DFT-PBEsol predicts that PbGeBr4 (No. 12) has a computed VBM–CBM gap of 2.10 eV.
SCAN predicts that NbTi2W3N6 (P3m1) (at 10 GPa) has a computed VBM–CBM gap of 0.00 eV.
DFT (LDA) predicts that PbSn4GeTe6 (No. 12) has a computed VBM–CBM gap of 0.00 eV.
B3LYP predicts that TiSi3O8 (No. 115) has a computed VBM–CBM gap of 6.28 eV.
HSE06@PBE gives WMoS4 (P-6m2) a computed VBM–CBM gap of 1.29 eV. In the lab, WMoS4 (alloy, P63/mmc) shows a band gap of 1.4 eV (photoluminescence at ambient conditions).
HSE06@PBE predicts that NaLaHfZrO6 (I-4) has a computed VBM–CBM gap of 5.88 eV.
r2SCAN+SOC gives Pt7Sb (Fm-3m) a computed VBM–CBM gap of 0.00 eV.
DFT (LDA) predicts that 3R-MoS2 (No. 160) (+2% uniaxial strain along [0001], other dimensions held) has a computed VBM–CBM gap of 0.80 eV.
DFT-PBEsol gives K2O6BrCl (No. 8) a computed VBM–CBM gap of 3.78 eV.
hybrid DFT (HSE06) gives Ge5C3 (No. 38) (at 10 GPa) a computed VBM–CBM gap of 0.00 eV.
DFT-PBEsol gives SnGe3 (No. 160) (-1% uniaxial strain along [11-20]) a computed VBM–CBM gap of 0.00 eV.
DFT (LDA) gives Nb5C2N3 (No. 71) a computed VBM–CBM gap of 0.00 eV.
hybrid DFT (HSE06) predicts that rock-salt SrTe (Fm-3m) (-2.4% uniaxial strain along [001]) has a computed VBM–CBM gap of 2.56 eV. In the lab, unstrained SrTe (Fm-3m) shows a smallest direct gap of 3.6 eV (optical spectroscopy).
DFT (r2SCAN) gives CaSO4 (No. 216) (+1% uniaxial strain along [111]) a computed VBM–CBM gap of 5.71 eV.
DFT-PBEsol predicts that AlSc3N4 (No. 187) has a computed VBM–CBM gap of 0.89 eV.
DFT-PBE gives Sn2Fe (No. 69) a computed VBM–CBM gap of 0.00 eV.